First-principles data

Calculations on Ga4Al2P3As3 (Pm, monoclinic) with GFN1-xTB (tight binding) yield a bulk modulus of 62 GPa. Calculations on C3H5NS2 (P-1, triclinic) (pressure: 4.5 GPa) with HSE06+D3 yield an electron effective mass m* of 2.02 m_0. Calculations on Rh3Pd (Imm2, orthorhombic) with DFT (PBEsol) yield a formation energy from the elements of 0.1 eV per atom. With sX-LDA, we obtain for Tl2TeCl4I2 (I4/m, tetragonal) a calculated lowest direct band-gap energy E_dir of 2.504 eV. With DFT-LDA, we obtain for rutile SnO2 (P42/mnm, tetragonal) a calculated lowest direct band-gap energy E_dir of 0.830 eV. Experimentally, it has a band gap of 3.7 eV (rutile). With DFT (PBEsol), we obtain for Rb2VBr5 (I4mm, tetragonal) a volume per atom of 35 Å3/atom. With HSE06 hybrid DFT, we obtain for NbTi2Te6 (C2/m, monoclinic) a calculated band-gap energy of 0.0 eV. Calculations on CuAlSe2 (Pmn21, orthorhombic) with AM05 (remark: doubtful: it includes the strain energy of another functional's geometry) yield a formation energy from the elements of -0.5 eV per atom. Calculations on Pt3CuNi4 (Pmm2, orthorhombic) with DFT (PBEsol) yield a longitudinal wave speed c_L in a polycrystal of 4.877 km s⁻¹, a transverse elastic wave velocity in the polycrystal of 2.400 km s⁻¹ and a Θ_D (elastic) of 346.2 K. With MACE-MPA-0 (machine-learned potential), we obtain for Ru3Zn (Imm2, orthorhombic) a formation energy from the elements of 0.1 eV per atom. Calculations on MgZrIrIn (F-43m, cubic) with HSE06 hybrid DFT yield a volume per atom of 18 Å3/atom. With r2SCAN meta-GGA, we obtain for Mg2CuInSe4 (P1, triclinic) (Cm-ordered, unlike-pair fraction 54%) a volume per atom of 25 Å3/atom. With r2SCAN meta-GGA, we obtain for Ba2Fe2O5 (P4/mmm, tetragonal) (collinear uudd ordering) a max. atomic spin moment m_s of 3.658 Bohr magnetons. Experiment gives BaFeO2.5 (monoclinic vacancy-ordered perovskite, P21/c) an ordered moment of 3.8 μB (for Fe, 300 K, neutron powder diffraction). With AM05, we obtain for A15 Cr3Ge (under uniaxial strain of -0.5% in the [111] direction) a density of states N(E) averaged over approximately E_F ± 0.2 eV of 0.743 states/eV per atom, a total energy per atom referenced to zero strain of 0.328 meV atom⁻¹ and a uniaxial stress (tension positive) of -1.769 GPa. With DFT (PBEsol), we obtain for MnCu2 (P21/m) an average distance from the Mn site to its 12 nearest neighbors of 2.552 Å. With HSE12s, we obtain for FeIr6Cu (P4/mmm) (-1.2% uniaxial strain along [110]) a calculated band-gap energy of 0.0 eV.